formula, symmetry, system, theory, volume [Å³/atom], measured
AgYS2, "R-3m, no. 166", -, SevenNet-l3i5 (machine-learned potential), 22, -
SnGeTe2, "C2/m, no. 12", ordered C2/m structure, PET-MAD-S 1.6 (machine-learned potential), 30, -
A15 Ti3Hg, "Pm-3n, no. 223", -, WC, 17, volume = 17.44 Å³/atom (diffraction)
B2 MgLa, Pm-3m, -, r2SCAN, 32, volume = 31.05 Å³/atom (diffraction)
AlB3N4, "Imm2, no. 44", -, rVV10, 10, -
SnGe3Se4, "C2/m, no. 12", +0.5% (001) biaxial strain, r2SCAN, 24, -
AgPd3Zn4, R-3m, -, PET-OMat-S (machine-learned potential), 15, -
In2O3, "C2/m, no. 12", -, PET-OMAD-S (machine-learned potential), 13, In2O3 (R-3c): volume = 12.61 Å³/atom (diffraction)
SnSiGe2, "R3m, no. 160", -, MACE-MPA-0 (machine-learned potential), 25, -
NiTe, "P6_3/mmc, no. 194", -, PET-OMat-S (machine-learned potential), 19, -
Ti4HfCN4, "R3m, no. 160", -, GFN1-xTB (tight binding), 10, -
Li2TaVN4, "C2/m, no. 12", -, MACE-MPA-0 (machine-learned potential), 10, -
ScSbSeTe2, "P2_1/m, no. 11", -3% (001) biaxial strain, PET-OMAD-S+D3(BJ) (machine-learned potential), 26, -
Ag2GaAlO4, "C2/m, no. 12", P = 15 GPa, PBEsol, 10, -
MgAl2SiO6, "P-3m1, no. 164", +1.5% (0001) biaxial strain, PBEsol+D3(BJ), 10, -
W2O3Se3, "Cmm2, no. 35", P = 4 GPa, r2SCAN, 22, -